DFT results

We ran r2SCAN+D3(BJ) on Sc3As2S [Immm] (at 15 GPa) and found that its volume is 17.1 Å³/atom. When MgYInSiO6 [R3, no. 146] is calculated with PBE0, the volume is 10.3 Å³/atom. We ran r2SCAN-L on RuTiAl [I4mm, no. 107] and found that its volume is 14.8 Å³/atom. We ran DFT (PBEsol) on CaLa2Pt3 [P4/mmm, no. 123] and found that its volume is 22.6 Å³/atom. When ZrSc [Pmma, no. 51] (1 + 1 superlattice) is calculated with HISS, the volume is 24.2 Å³/atom. We ran DFT-LDA on K3Cu3As2 [R-3m, no. 166] and found that its volume is 22.4 Å³/atom. When Pt5Al3 [Cmmm, no. 65] is calculated with vdW-DF-cx, the volume is 14.6 Å³/atom. As measured, K2O (Fm-3m) has a volume of 22.22 Å³/atom (diffraction). When potassium oxide [P42/mnm, no. 136] is calculated with DFT (PBEsol), the volume is 25.4 Å³/atom. When Cs4KClI4 [Immm, no. 71] is calculated with hybrid DFT (HSE06), the volume is 54.1 Å³/atom. We ran DFT (PBEsol) on Rh5Pt [P4/mmm, no. 123] and found that its volume is 13.8 Å³/atom. When MoSi2-type Au2Al (+1% biaxial strain in the (001) plane) is calculated with MACE-MPA-0 (machine-learned potential), the volume is 17.0 Å³/atom. We ran MACE-MPA-0 (machine-learned potential) on Nb2Ni4Al3Ge3 [I4/mmm, no. 139] (at 5 GPa) and found that its volume is 13.3 Å³/atom. When SrCd2Ag3 [P6/mmm, no. 191] is calculated with DFT (r2SCAN), the volume is 22.8 Å³/atom. When RuAuZn2 [Fm-3m, no. 225] is calculated with hybrid DFT (HSE06), the volume is 14.3 Å³/atom. When RbIF6 [R-3, no. 148] is calculated with DFT (PBEsol), the volume is 17.7 Å³/atom. When InGa2AlAs4 [Amm2] is calculated with DFT (PBEsol), the volume is 24.0 Å³/atom. We ran DFT (PBEsol) on HfTiVN3 [P3m1] and found that its volume is 9.7 Å³/atom. When ZrNb2Mo3 [P4/mmm] is calculated with DFT (r2SCAN), the volume is 17.3 Å³/atom. We ran rev-vdW-DF2 on RbNa2BN2 [I4/mmm, no. 139] and found that its volume is 15.8 Å³/atom. We ran DFT (r2SCAN) on Mg2HfO4 [C2/m, no. 12] (-1.5% biaxial strain in the (100) plane) and found that its volume is 12.6 Å³/atom. When Hf2TaNbGe2 [P-4m2] is calculated with DFT (r2SCAN), the volume is 18.2 Å³/atom. When Al4NP2As [Pm, no. 6] is calculated with SOGGA11, the volume is 17.8 Å³/atom. We ran DFT (r2SCAN) on AgNa2YCl6 [R3, no. 146] and found that its volume is 25.6 Å³/atom. When GaB4P4Sb [I-4, no. 82] is calculated with DFT (r2SCAN), the volume is 14.3 Å³/atom.